Simulation summary

[PET-OMat-S (machine-learned potential)] tetragonal Ge3Mo5 [I4/mcm, no. 140], uniaxial strain ∥ [110]: -2.25%: volume = 15 Å³/atom
[HSE06] monoclinic Ag3PdZn [Cm, no. 8]: density of states within about 0.4 eV of the Fermi level = 0.252 states/eV per atom
[PBEsol] monoclinic ordered Mg0.25Hg0.25Zn0.5Te0.25Se0.75 [Cm, no. 8]: theoretical band gap = 0.8 eV
[PBEsol] Hg2Mg4SeTe5 [P3m1]: elastic constant C33 = 62.49 GPa, elastic constant C44 = 11.09 GPa, Poisson's ratio (Hill average) = 0.353, longitudinal speed of sound in a polycrystal = 3.306 km/s, transverse speed of sound in a polycrystal = 1.575 km/s, elastic Debye temperature = 165.2 K
[PET-OMAD-S+D3(BJ) (machine-learned potential)] Zn4P6N12S [I-43m], -1.5% uniaxial strain along [111]: energy relative to the unstrained cell = 1.986 meV/atom, uniaxial stress, positive in tension = -3.556 GPa
[LDA] monoclinic Li3O4V [P2/c, no. 13], uniaxial strain ∥ [010]: -1%: electron effective mass = 3.17 m_e
[PET-OMat-S (machine-learned potential)] orthorhombic AuBi4Pd5 [Immm, no. 71], pressure: 4 GPa: volume = 21 Å³/atom
[r2SCAN50] monoclinic Br6HfHg3Se2 [P2_1/c, no. 14], sheared by +2.25% between the [100] and [010] axes: theoretical smallest direct gap = 5.705 eV
[PBEsol+DMFT] rhombohedral Fe3Ta2V [R-3m, no. 166], (0001)-plane biaxial strain: +4.5%, cell clamped out of plane: largest lasting moment of a d shell in the paramagnet = 0.513 μB, largest instantaneous moment of a d shell = 1.883 μB, mass enhancement of the quasiparticles = 1.437
[v2-sregTM] triclinic C8H5IN2O6 [P-1, no. 2] (remark: doubtful): hole mass (harmonic mean over directions) = 7.137 m_e
[PET-OMat-S (machine-learned potential)] orthorhombic Co3NiPd4 [Pmm2, no. 25]: formation energy = 0.0 eV/atom
[r2SCAN] TlSeO2F [P21/m]: theoretical band gap = 3.1 eV
[HSE06+D3(BJ)] monoclinic C8H2I4O4 [C2/m, no. 12]: theoretical smallest direct gap = 3.379 eV
[PBEsol] hexagonal Al2Ta [P6_422, no. 181]: volume = 16 Å³/atom
[rVV10] triclinic C5H5NO3 [P-1, no. 2]: volume = 9 Å³/atom [experiment: volume 10.03 Å³/atom (293 K, diffraction)]
[HSE06] tetragonal ordered Sc0.5In0.25Al0.25N [P4mm, no. 99]: lattice constant a = 3.162 Å, lattice constant c = 8.813 Å, density = 5.421 g/cm³, mean distance to the nearest neighbour = 2.124 Å
[PBEsol] monoclinic Cu2Fe2O6Te [C2/m, no. 12]: magnetic moment = 0.7 μB/atom
[MVS] Ruddlesden-Popper Sr2SnO4 [I4/mmm], at 1.5 GPa: hole mass (harmonic mean over directions) = 1.396 m_e
[SCAN] rhombohedral Ag3HgSe2 [R32, no. 155] (remark: doubtful: it includes the strain energy of another functional's geometry): formation energy = 0.0 eV/atom
[HSE06] hexagonal BiCuEu [P6_3/mmc, no. 194]: theoretical band gap = 0.0 eV [experiment: band gap 0 eV (hexagonal ZrBeSi-type, metallic, no gap)]
[M11-L] Cr3Si-type Mo3Si (remark: doubtful): density of states within about 0.2 eV of the Fermi level = 0.464 states/eV per atom
[rev-vdW-DF2] trigonal Pt2S2Se4Ti [P-3m1, no. 164], (0001) in-plane biaxial strain of -2%: volume = 20 Å³/atom
[GFN1-xTB (tight binding)] wurtzite CGe [P6_3mc, no. 186], (0001) in-plane biaxial strain of -1.5%: volume = 12 Å³/atom
[r2SCAN] hexagonal B2Y [P6/mmm, no. 191], keeping the NpB2 lattice: elastic constant C33 = 349.2 GPa, elastic constant C44 = 165.6 GPa, Poisson's ratio (Hill average) = 0.170, longitudinal speed of sound in a polycrystal = 8.833 km/s, transverse speed of sound in a polycrystal = 5.568 km/s, elastic Debye temperature = 807.9 K
[r2SCAN] indium β-alumina (Al11InO17), (10-10) in-plane biaxial strain of +1% (remark: without LO-TO splitting): highest zone-center phonon = 998 cm-1
[MACE-MPA-0 (machine-learned potential)] rhombohedral GeO8S2Sr [R-3m, no. 166]: elastic constant C11 = 69.23 GPa, elastic constant C12 = 27.78 GPa, elastic constant C13 = 47.16 GPa, elastic constant C33 = 152.5 GPa, elastic constant C44 = -27.37 GPa
[HSE06] monoclinic Br2ClHNa4 [P2/m, no. 10]: theoretical band gap = 5.0 eV
[B1WC] Sc2AlGaN4 [Pm]: theoretical band gap = 3.8 eV
[r2SCAN] orthorhombic F5GaZn [Immm, no. 71], [100] axis strained by +3%, remaining dimensions unchanged (remark: doubtful: two programs disagree under PBEsol): energy relative to the unstrained cell = 7.007 meV/atom
[PET-OMat-S+D3(BJ) (machine-learned potential)] monoclinic ordered Hg0.2Mg0.4Zn0.4Se0.2Te0.8 [Cm, no. 8]: formation energy = -0.5 eV/atom
[PET-OMat-S (machine-learned potential)] rhombohedral Co2Ni2RuSi10 [R3m, no. 160], pressure: 3 GPa: volume = 13 Å³/atom
[r2SCAN] tetragonal InSb2Sn [P4/mmm, no. 123]: lattice constant a = 4.314 Å, lattice constant c = 6.127 Å, density = 6.946 g/cm³, mean distance to the nearest neighbour = 3.051 Å, shortest distance from In to its first shell of neighbours = 3.051 Å, longest distance from In to its first shell of neighbours = 3.063 Å